First-principles data

## SrHgCdF6 in Imm2, orthorhombic
r2SCAN+rVV10 results
formation enthalpy: -2.8 eV atom⁻¹

## Li2FeH6 in Imm2, orthorhombic
r²SCAN results
formation enthalpy: -0.2 eV atom⁻¹

## BaCu2Zn3 in Cmcm, orthorhombic
r²SCAN results
formation enthalpy: -0.2 eV atom⁻¹

## heptascandium decachloride in Cm, monoclinic
r²SCAN results
formation enthalpy: -2.0 eV atom⁻¹

## NiSbO4 in Cmmm
r²SCAN results
formation enthalpy: -1.3 eV atom⁻¹

## AgBiOS in Pmn2_1, orthorhombic
HSE06 results
formation enthalpy: -0.6 eV atom⁻¹

## Rb3Ni3PtO8 in C2/m, monoclinic
r2SCAN+U results
formation enthalpy: -1.1 eV atom⁻¹

## cubic Laves phase ThIr2
r²SCAN results
formation enthalpy: -0.9 eV atom⁻¹
experiment: formation enthalpy = -234 kJ/mol, or -0.8084 eV/atom (high-temperature direct synthesis calorimetry)